Computed values

crystal, space group, theory, result, experiment
TiFePd2, P4/mmm, DFT (r2SCAN), unscreened Drude plasma energy 4.06 eV; lowest unscreened intraband plasma energy over electric-field directions 3.94 eV; lowest plasmon frequency 10.33 eV; opaque-surface solar absorptance α_sol 40 %; VLT (10 nm film) 12 %; hyperbolic window width 0.00 eV, -
Ni₅CoTe₁₂ (nickel cobalt telluride), C2/m, r2SCAN+rVV10, plasma frequency 3.05 eV; square root of the mean-square Fermi velocity 4.02 ×10⁵ m/s; ρλ 24.1 ×10⁻¹⁶ Ω m²; smallest intraband plasma frequency 2.43 eV; max. plasma freq. 3.39 eV; resistivity–mean free path product along the best axis 20.7 ×10⁻¹⁶ Ω m², -
mazorite (tribarium phosphate), -, DFT (r2SCAN), formation energy from the elements -3.2 eV/atom, formation enthalpy -992 kcal/mol (298 K)
Cu2GaAlTe4, I-42m, hybrid DFT (HSE06), theoretical VBM–CBM gap 1.1 eV, "Cu2GaAlTe4 (alloy, I-42d): band gap 1.42 eV (nanostructure)"
RaSc₂F₈ (radium scandium fluoride), C2, DFT (r2SCAN), density of states effective mass for electrons 17 mₑ; effective conduction band density of states (300 K) 1.7e+21 per cm³; E_CB2 − E_CB1 0.03 eV; m_h* 14 mₑ; hole DOS mass m_dh 13 mₑ; N_V (300 K) 1.2e+21 per cm³, -
MgV₂O₄ (magnesium vanadium oxide), P1, r2SCAN+U, elastic modulus c11 283 GPa; elastic modulus c12 128 GPa; elastic modulus c13 117 GPa; elastic modulus c22 277 GPa; elastic modulus c23 122 GPa; elastic modulus c33 300 GPa, -
intermetallic ScTi₂In, Ama2, DFT (r2SCAN), mean Sc Bader volume 13.1 Å3; mean Ti Bader volume 17.7 Å3; mean In Bader volume 32.0 Å3, -
intermetallic La₃FeIn, Pm-3m, DFT (r2SCAN), d_NN(La–Fe) 2.63 angstrom; d_NN(La–In) 3.72 angstrom, -